First-principles data

| formula | symmetry | system | method | remark | result | measured |
|---|---|---|---|---|---|---|
| Ba2MnWO6 | I4/mmm | - | AK13 | not the ground state | largest spin moment on one atom 4.582 μB | Ba2MnWO6 (cubic double perovskite, Fm-3m): ordered moment 4.5 μB (for Mn, 2 K, neutron powder diffraction) |
| rhombohedral LuSF | R-3m | [0001]–[11-20] shear strain: +2.25% | PBEsol | doubtful | electron effective mass 0.52 m_e | - |
| rhombohedral IrCo3Ag | R3m | - | PBEsol | - | magnetic moment 1.02 μB/atom | - |
| orthorhombic Fe13Ga3 | Amm2 | at 10 GPa | TASK | - | density of states within about 0.4 eV of the Fermi level 0.458 states/eV per atom; spin polarisation near the Fermi level -40.70 %; largest spin moment on one atom 2.754 μB | - |
| orthorhombic Rh2Ni3 | Immm | under biaxial strain of +0.75% in the (001) plane | PET-OMat-S (machine-learned potential) | - | energy relative to the unstrained cell 1.435 meV/atom; mean in-plane stress, positive in tension 2.498 GPa | - |
| trigonal HfGeSi2O8 | P3 | - | PBEsol | - | volume 18.7 Å³/atom | - |
| α-GeSe | Pnma | uniaxial strain ε = +0.75% along [010] | DD-RSH-CAM | - | theoretical band gap 1.33 eV | unstrained GeSe (Pnma): band gap 1.0 eV (single crystal, optical absorption) |
| tetragonal NaFe2Sb2 | I4/mmm | under uniaxial strain of +1.6% in the [100] direction, other dimensions fixed | PBEsol | - | magnetic moment 0.81 μB/atom | - |
| rhombohedral InGa6N4As3 | R3m | under biaxial strain of +0.5% in the (0001) plane | r2SCAN | - | lattice constant a 3.600 Å; lattice constant c 62.28 Å; density 5.801 g/cm³; mean distance to the nearest neighbour 2.072 Å; shortest distance from As to its first shell of neighbours 2.332 Å; longest distance from As to its first shell of neighbours 2.625 Å | - |
| NiGaF6 | R-3 | spins ferromagnetic | OFR2 | - | density of states within about 0.4 eV of the Fermi level 0.327 states/eV per atom; spin polarisation near the Fermi level 95.31 %; largest spin moment on one atom 0.856 μB | - |
| orthorhombic CS2 | Pbcn | at 6 GPa | r2SCAN+D3(BJ) | - | electron effective mass 0.77 m_e | - |
| perovskite KZnF3 | Pm-3m | - | PBEsol | without LO-TO splitting | highest zone-center phonon 422 cm-1 | highest zone-centre phonon 408.1 cm⁻¹ (single crystal, infrared reflectivity at room temperature) |
| tetragonal Cs2K3AuO2Te | P-4m2 | - | r2SCAN+D3(BJ)-ATM | - | formation energy -1.18 eV/atom | - |
| tetragonal Li5PTe | P4/mmm | - | PBEsol+D3(BJ) | - | hole mass (harmonic mean over directions) 0.427 m_e | - |
| orthorhombic MnFe | Cmmm | under biaxial strain of +2.4% in the (010) plane | r2SCAN | doubtful: it relaxed to a cell whose proportions differ from the given one's by over 8% | volume 13.4 Å³/atom | - |
| C2H12F6N6Ti | C2/m | - | LDA | doubtful | hole mass (harmonic mean over directions) 2.284 m_e | - |